| Compound | Symmetry | System | Functional | Remark | Result | experiment |
|---|---|---|---|---|---|---|
| In2Ag2Sn3 | I4/mmm | - | r2SCAN | - | mean atomic volume 23.7 Å³/atom | - |
| HfTiS3Se | Pm | - | rev-vdW-DF2 | - | DOS near EF (about ±0.2 eV) 0.091 states/eV per atom | - |
| Sr2HFBr2 | P-4m2 | - | r2SCAN | - | formation energy from the elements -2.56 eV atom⁻¹ | - |
| FeRh2Ag | P4/mmm | - | SevenNet-0 (machine-learned potential) | not the ground state; doubtful: it relaxed to a cell whose proportions differ from the given one's by over 8% | elastic stiffness constant C44 65.53 GPa; Poisson's ratio (Hill) 0.344; isotropic aggregate VP 4.535 km s⁻¹; S-wave velocity of the polycrystalline material 2.213 km s⁻¹; elastic Debye temperature θD 299.5 K | - |
| Pb2MgSe3 | Immm | under biaxial strain of +1% in the (001) plane | HSE06 | - | longest Se bond length in the first coordination shell 3.163 angstrom; out-of-plane strain normal to (001) -0.669 % | - |
| FeSbP | Pmn2_1 | - | PBEsol+DMFT | - | calculated energy band gap 0.00 eV | - |
| Ir8Ga | I4/mmm | - | HSE06 | doubtful: it includes the strain energy of another functional's geometry | formation energy from the elements -0.03 eV atom⁻¹ | - |
| NiAs-type AlP | P63/mmc | -1.5% biaxial strain in the (11-20) plane | HSE06 | - | calculated energy band gap 0.00 eV | unstrained AlP (F-43m): band gap 2.45 eV (300 K, indirect absorption edge) |